DFT results

| formula | symmetry | system | functional | remark | result | experiment |
|---|---|---|---|---|---|---|
| cristobalite-type boron arsenate | I-4 | neutral B monovacancy, 30-atom cell | PBEsol | - | net magnetic moment of the simulation cell (spin only) 1 Bohr magnetons; maximum local spin moment 0.391 Bohr magnetons | - |
| MgZn5S3Te3 | Pm | Zn-site Ga (site 2 of 5), 1 in 10 | PBEsol | - | ΔE_sub 1.16 eV | - |
| chalcopyrite silver gallium telluride(110) slab | - | 8.9 Å film | HSE06 | - | valence band maximum below the vacuum level 5.67 eV | - |
| Hf3TiSi2C6 | P31m | - | PET-OMAD-S (machine-learned potential) | doubtful: the cell and its end members may not have kept one structure | alloy formation enthalpy from the P3m1 parent compounds HfSiC2 and HfTiC2 59.24 meV per atom | - |
| K3Ta2NbO9 | P4/mmm | Cl substituting for O (site 2 of 4), 1 in 36 | revPBE | - | ΔE_sub 2.93 eV | - |
| HfGe3O8 | C2/m | - | LDA | - | mean atomic volume 9.9 Å³ per atom | - |
| LiLaVO4(100) slab | P4/nmm | 7.6 Å film | r2SCAN | - | WF 3.25 eV | - |
| TaWO4 | Cmmm | - | PW91 | doubtful: it includes the strain energy of another functional's geometry | formation energy -2.28 eV/atom | - |
| TiMoSi2(100) slab | Imm2 | 6.2 Å film | LDA | - | DOS within ~0.2 eV of EF 0.639 states/eV per atom | - |
| GeSi4 | C2/m | - | AM05 | - | calculated electronic band gap 0.54 eV | Si0.8Ge0.2 (alloy, amorphous): optical gap = 1.62 eV (film, hydrogenated (a-Si1-xGex:H), glow discharge) |
| Fe2Mn | I4/mmm | - | MACE-MPA-0 (machine-learned potential) | - | mean atomic volume 10.9 Å³ per atom | - |
| w-boron nitride | P6_3mc | N-site P, 1 in 18 | r2SCAN | doubtful: it includes the strain energy of another functional's geometry | ΔE_sub 6.77 eV | - |
| indium(I) bromide | Cmcm | - | HSE06 | - | calculated smallest valence-to-conduction band gap at the same k-point 1.526 eV | smallest direct gap = 2.33 eV (2 K, polarised reflection) |
| zinc tin nitride | P-6m2 | neutral O at an interstitial site, 32-atom cell | PBE | - | largest host-atom relaxation distance 0.568 Å | - |
| Hf4AgZnAl2Ga4 | P-1 | - | PBE | doubtful: it includes the strain energy of another functional's geometry | formation energy -0.35 eV/atom | - |
| Li4AlTaO6 | Amm2 | neutral Al-on-Li antisite (5-fold site), 36-atom cell | PBEsol | - | average outward relaxation of the first-neighbor shell around the defect -0.188 Å; largest host-atom relaxation distance 0.331 Å | - |
| TiTaAl4 | Amm2 | - | PBEsol | - | a-axis length 3.967 Å; b 3.897 Å; c lattice constant 12.13 Å; density 5.961 g/cm³; ⟨dNN⟩ 2.705 Å; minimum distance between any two atoms 2.692 Å | - |
| BeHgZnTe3 | Cm | - | PET-OMAD-S (machine-learned potential) | - | mean atomic volume 27.7 Å³ per atom | - |
| HfVO4 | Cmmm | - | PBEsol | - | a-axis length 6.527 Å; b 6.590 Å; c lattice constant 3.080 Å; density 7.356 g/cm³; ⟨dNN⟩ 1.951 Å; minimum distance between any two atoms 1.911 Å | - |
| In2GaSeS3 | P3m1 | - | LDA | - | DOS within ~0.4 eV of EF 0.387 states/eV per atom | - |
| Hf2Zr4Ni3Pt3Ge6 | P-4m2 | - | PBEsol | - | formation energy -0.90 eV/atom | - |
| D019 ZrNi3 | - | Zr-site Hf, 25% Hf | r2SCAN | - | a-axis length 5.260 Å; c lattice constant 4.262 Å; mean distance between the dopant and its 12 nearest neighbours 2.651 Å; volumetric strain based on volume per atom -0.461 % | - |
| M'-yttrium tantalate(010) slab | P2/c | 11.1 Å film | HSE06@PBE | - | calculated electronic band gap 6.09 eV | YTaO4 (P2/c): optical gap = 5.1 eV (at an unstated temperature, from absorption and luminescence, on a powder) |
| YScFe4 | F-43m | neutral Sc monovacancy, 24-atom cell | PBEsol | - | DOS within ~0.4 eV of EF 1.024 states/eV per atom; spin polarization around the Fermi energy -20.52 %; net magnetic moment of the simulation cell (spin only) 24.1 Bohr magnetons; maximum local spin moment 1.711 Bohr magnetons | - |
| AlCu | P4/mmm | - | r2SCAN | - | DOS within ~0.4 eV of EF 0.277 states/eV per atom | - |
| NbWIr2O8 | Cmmm | neutral O vacancy (next to 2 Ir and 1 Nb), 24-atom cell | PBEsol | - | DOS within ~0.4 eV of EF 0.333 states/eV per atom | - |
| ordered Ge0.75Si0.25 | Cm | Ge-site Ga (site 6 of 9), 11.1% Ga | PBE | - | a-axis length 13.32 Å; b 3.996 Å; c lattice constant 11.44 Å; mean distance between the dopant and its 4 nearest neighbours 2.479 Å; volumetric strain based on volume per atom 0.266 % | - |
| paratellurite (tellurium dioxide) | - | (001)-oriented surface, 7.4 Å film | PBEsol | - | ⟨dNN⟩ 1.899 Å; film thickness measured between the outermost atomic centers 5.758 Å; minimum distance between any two atoms 1.897 Å | - |
| Ti6ZnSn | P-6m2 | neutral Ti monovacancy (site 2 of 2), 24-atom cell, from the pure elements | PET-OMat-S (machine-learned potential) | - | ΔEf 1.75 eV | - |
| ordered Sn0.5Ge0.5O2(010) slab | Cmmm | 6.6 Å film | PBEsol | - | calculated electronic band gap 1.34 eV | - |
| B27 titanium monosilicide(100) slab | - | 9.7 Å film | PBEsol | - | WF 3.01 eV | - |
| rock-salt ThN | Fm-3m | - | r2SCAN | - | mean atomic volume 17.3 Å³ per atom | volume = 17.01 Å³/atom (diffraction) |